{"formula": "double perovskite LiLa2RuO6", "case": "+1.2% isotropic strain within the (001) plane", "xc": "DFT-r2SCAN", "volume [Å³/atom]": 12.5, "experiment": "unstrained LiLa2RuO6 (P21/c): volume = 12.20 Å³/atom (diffraction)"}